Computed values

When the (10-11) surface of InCrO3 [R-3] (8.6 Å film) is calculated with DFT-HSE06, the VBM depth below vacuum is 5.84 eV.
We ran LAK on a neutral Li interstitial (Li_{i}) in KInO2 [R-3m] (28-site supercell, all Δμ = 0 relative to the elemental phases) (remark: doubtful: it includes the strain energy of another functional's geometry) and found that its formation enthalpy is 1.89 eV.
When Zn substituting for Cu (Zn_{Cu}) in YCuOSe [P4/nmm] (substitution level 1/8) is calculated with DFT-HSE06, the calculated widest gap in the density of states around EF is 1.857 eV and the calculated E_LUMO − E_HOMO is 0.000 eV. Experiment gives undoped YCuOSe (P4/nmm) an optical gap of 2.58 eV (polycrystal, bulk).
We ran DFT-r2SCAN on Ga substituting for Pt (Ga_{Pt}) in LaPtCu4 [F-43m] (substitution level 1/4) and found that its a is 7.179 Å, its mean dopant-site bond length (CN = 16) is 3.014 Å and its relative change in volume per atom is 0.837 %.
We ran DFT-PBEsol on BaLaO [P4/nmm] (remark: doubtful: it relaxed to a cell whose proportions differ from the given one's by over 8%) and found that its D(E) averaged from about 0.4 eV below to about 0.4 eV above EF is 1.218 states/eV per atom.
When Si substituting for Al (Si_{Al}) (site 2 of 3) in La2PtCu3Al4 [P-4m2] (substitution level 1/16) is calculated with DFT-PBEsol, the substitution energy E_sub is -0.38 eV.
We ran rVV10 on PuCo2Si2 [Fmmm] and found that its D(E) averaged from about 0.4 eV below to about 0.4 eV above EF is 1.425 states/eV per atom and its maximum spin magnetic moment on a single atom is 4.596 μB.
When LaPd2GaGe [P4/nmm] is calculated with PET-OMat-S (machine-learned potential), the G_VRH is 22.07 GPa, the E_VRH is 61.71 GPa, the elastic stiffness constant C11 is 139.7 GPa, the elastic stiffness constant C12 is 63.41 GPa, the elastic stiffness constant C13 is 95.74 GPa and the elastic stiffness constant C33 is 119.0 GPa.
When the (100) surface of ZnSe [Pmmn] (6.0 Å film) is calculated with HSE03, the electron affinity χ is 3.70 eV. In experiments on ZnSe (F-43m), the electron affinity is 4.09 eV (300 K).
When PbCd3S4 [Cm] is calculated with DFT-r2SCAN, the cell volume per atom is 26.1 Å³ per atom.
When HgMoNiIr [I4/mmm] is calculated with DFT-PBEsol, the D(E) averaged from about 0.4 eV below to about 0.4 eV above EF is 0.604 states/eV per atom, the G_VRH is 78.11 GPa, the E_VRH is 208.4 GPa, the largest normal-mode wavenumber at the simulation cell's Brillouin-zone center is 242.7 cm^-1, the excess enthalpy over a mechanical mixture of P4/mmm HgMoIr2 and P4/mmm HgMoNi2 is -2.582 meV/atom and the Voigt-Reuss-Hill Poisson ratio ν_VRH is 0.334.
When a neutral F interstitial (F_{i}) in ordered In0.5Ga1.5Se2Te [Cm] (30-site supercell, all Δμ = 0 relative to the elemental phases) is calculated with DFT-HSE06 (remark: doubtful: it includes the strain energy of another functional's geometry), the formation enthalpy is -1.60 eV.
We ran DFT-HSE06 on Li substituting for Te (Li_{Te}) in TeO3 [R-3c] (substitution level 1/8) (remark: doubtful) and found that its calculated widest gap in the density of states around EF is 1.087 eV. In the lab, undoped TeO3 (VF3-type rhombohedral (phase I, beta-TeO3), R-3c) shows a band gap of 3.25 eV (powder).
We ran DFT-HSE06 on neutral antisite Pd on the Ga sublattice (Pd_{Ga}) in RhPdGa [I4mm] (calculated in a cell of 27 atoms) and found that its D(E) averaged from about 0.4 eV below to about 0.4 eV above EF is 0.484 states/eV per atom.
We ran r2SCAN+SOC on the (10-10) surface plane of PtAgBi2 [P-3m1] (3.8 Å thick film) and found that its surface energy σ is 0.42 J/m².
When a neutral Ga vacancy (site 2 of 2) in In5Ga2AlN8 [P3m1] (48-atom cell) is calculated with DFT-r2SCAN, the avg. 1NN radial relaxation around the defect (+ outward, − inward) is 0.457 Å and the greatest distance moved by any host atom is 0.520 Å.
We ran HSE06+D3 on a two-dimensional structure of ZrSnSe4 [P2/c] (1-layer) and found that its calculated smallest direct gap is 1.409 eV.
We ran DFT-r2SCAN on the (11-20) surface plane of GdCd2 [P6/mmm] (7.4 Å thick film) and found that its magnetic moment per atom is 2.83 μ_B/atom.
We ran DFT-HSE06 on a neutral N interstitial (N_{i}) in La9In3C2 [P-3m1] (calculated in a cell of 28 atoms) and found that its D(E) averaged from about 0.4 eV below to about 0.4 eV above EF is 0.472 states/eV per atom.
We ran SevenNet-l3i5 (machine-learned potential) on ordered Mg0.25Zn0.75Se0.25S0.25Te0.5 [C2] and found that its heat of formation is -0.71 eV/atom.
We ran DFT-HSE06 on the (10-10) surface plane of PdSn [P6_3/mmc] (14.1 Å thick film) and found that its D(E) averaged from about 0.2 eV below to about 0.2 eV above EF is 0.455 states/eV per atom.
We ran r2SCAN+SOC on a neutral vacancy on the Pd sublattice (V_{Pd}) (site 3 of 4) in PtPd9Au2 [P4/mmm] (calculated in a cell of 24 atoms) and found that its D(E) averaged from about 0.4 eV below to about 0.4 eV above EF is 1.370 states/eV per atom.
We ran PET-OMAD-S (machine-learned potential) on Pb substituting for Ta (Pb_{Ta}) in TaPd2 [Immm] (substitution level 1/9) and found that its substitution energy E_sub is 1.58 eV.
When I substituting for Cl (I_{Cl}) in a sheet of OsO2Cl2 (substitution level 1/8) is calculated with PBEsol+SOC (remark: doubtful), the WF is 6.89 eV.